First-principles data

Task: estimate the r2SCAN result for LiFeIr3Al [Amm2].
Answer: computed Eg 0.00 eV

Q: What does G0W0 with spin-orbit coupling give for ordered Mg₀.₈Zn₀.₂Se [#160]?
A: The computed Eg is 3.52 eV.

Task: estimate the r2SCANh result for In31MoO32 [P4mm].
Answer: computed Eg 1.08 eV

Task: estimate the r2SCAN result for SrGa₄ [#139].
Answer: computed Eg 0.00 eV

Task: estimate the DD-RSH-CAM with spin-orbit coupling result for B₂TeF₆ [#5].
Answer: computed Eg 2.52 eV

Task: estimate the r2SCAN result for Mg3Rh6Ga2Bi [I4/mmm].
Answer: computed Eg 0.00 eV

Task: estimate the r2SCAN result for NiZnSb [#62].
Answer: computed Eg 0.00 eV

Q: What does HSE06 give for Gd₂MgHfO₆ [#14]?
A: The computed Eg is 6.34 eV.

Task: estimate the r2SCAN result for RuSbS [#14].
Answer: computed Eg 1.05 eV

Q: What does r2SCAN+rVV10 give for Mg₃ZnBeTe₅ [#4]?
A: The computed Eg is 2.86 eV.

Measurements on SnO2 (P42/mnm) find a band gap of 3.5 eV (approximate).
Task: estimate the HSE06 result for tin dioxide (SnO₂) [#60].
Answer: computed Eg 3.18 eV

Task: estimate the HSE06 result for GaV₅F₂₄ [#2].
Answer: computed Eg 2.06 eV

Q: What does r2SCAN give for ScTa₂₇As₁₈S₁₈ [#8]?
A: The computed Eg is 0.00 eV.

Task: estimate the HSE06 result for marcasite FeS2 [Pnnm].
Answer: computed Eg 2.23 eV

Q: What does r2SCAN give for Ag₃MgAl₃S₇ [#146]?
A: The computed Eg is 2.05 eV.

Task: estimate the r2SCAN result for CsSc8Te10 [P-3].
Answer: computed Eg 0.00 eV

Q: What does HSE06 give for Ag₄AuRu₃(SO₄)₈ [#12]?
A: The computed Eg is 0.55 eV.

Q: What does HSE06 give for K2MgSn [Cmcm]?
A: The computed Eg is 0.23 eV.

Q: What does HSE06 give for Li₄CdGe₂Te₂Se₅ [#9]?
A: The computed Eg is 2.51 eV.

Task: estimate the PBEsol result for LiCa₂Si₃ [#191].
Answer: computed Eg 0.00 eV

Q: What does HSE06 give for ordered Hf₀.₅Zr₀.₅Se₂ [#10]?
A: The computed Eg is 1.03 eV.

In experiments on Al4SiC4 (hexagonal, P63mc), the band gap is 2.4 eV (single crystal, UV-Vis-NIR transmittance).
Q: What does GW (G0W0@r2SCAN) give for Al₄SiC₄ [#62] (start: r²SCAN)?
A: The computed Eg is 2.32 eV.

Task: estimate the r2SCAN result for CoRuAlSi [#129].
Answer: computed Eg 0.00 eV

Task: estimate the HSE06 result for Na2CuIn3Hf3S12 [P-1].
Answer: computed Eg 2.10 eV

Task: estimate the HSE06 result for RbNaTeO₃ [#14].
Answer: computed Eg 4.84 eV

Q: What does r2SCAN+rVV10 give for KSn₂Sb₂ [#12]?
A: The computed Eg is 0.00 eV.

Task: estimate the an optimally tuned hybrid with spin-orbit coupling result for Hf3ZrO8 [P-1].
Answer: computed Eg 6.22 eV

Task: estimate the DD-r2SCANH with spin-orbit coupling result for ordered Ba₄Ga₂Hf₀.₅Ti₀.₅TeO₁₂ [#166].
Answer: computed Eg 4.55 eV

Task: estimate the HSE06 result for HfAl₈C₇ [#160].
Answer: computed Eg 0.00 eV

Q: What does HSE06 give for DyPaO4 [Fd-3m] (remark: 4f levels left out)?
A: The computed Eg is 4.37 eV.

Q: What does HSE06 give for CsSc₃O₅ [#62]?
A: The computed Eg is 5.59 eV.

Q: What does r2SCAN give for CsAuO [#139]?
A: The computed Eg is 1.63 eV.